HSE06@PBE run on GeSb4SnTe8 (C2/m), free-standing 2D crystal, 2 ML finished: IP = 4.66 eV
LDA run on Al5Co2 (C2/m) finished: volume per atom = 13.2 Å³/atom; vs measured: Al5Co2 (P63/mmc): volume 13.67 Å³/atom (diffraction)
PBE+D3(BJ) run on In3Se2S (Cm), sheet, 2 layers finished: cleavage energy = 0.30 J/m^2
LAK run on AlRu3Sc2 (P-3m1) (remark: doubtful: it includes the strain energy of another functional's geometry) finished: E_form = -0.62 eV/atom
PBEsol0 run on Cd4SSe3 (Cm), neutral Se on the S site (SeS), 32-atom supercell finished: calculated largest eigenvalue gap in the neighborhood of the Fermi level = 2.209 eV, calculated occupied-unoccupied gap = 2.209 eV
r2SCAN run on NiSiV(110) surface (F-43m), slab thickness = 5.8 Å (remark: doubtful: it includes the strain energy of another functional's geometry) finished: surface energy per unit area = 2.12 J/m^2
PET-OMAD-S (machine-learned potential) run on MoN2Ta (P-3m1) finished: volume per atom = 10.2 Å³/atom
HSE06+D3(BJ) run on Cd2S3Zn(11-20) surface (P3m1), slab thickness = 8.1 Å finished: IP = 6.70 eV
PET-MAD-S 1.6 (machine-learned potential) run on HgIn4MgS8 (F-43m) finished: transverse sound velocity v_t of the polycrystalline aggregate = 2.252 km/s, θ_D from elastic constants = 265.3 K
PBEsol run on CdTe5Zn4(100) surface (I-4m2), slab thickness = 6.6 Å finished: conduction band minimum below the vacuum level = 3.68 eV
PBEsol run on CdHgTe4Zn2 (I-4), substitutional Ga impurity at the Hg site (GaHg), 1/4 substitution finished: cell parameter a = 6.308 Å, c-axis lattice parameter = 12.44 Å, avg. dopant–NN distance (4 neighbors) = 2.775 Å, lattice volume change on a per-atom basis = -0.051 %
BLYP run on rock-salt calcium selenide(001) surface (Fm-3m), slab thickness = 8.9 Å (remark: doubtful: it includes the strain energy of another functional's geometry) finished: surface energy per unit area = 0.27 J/m^2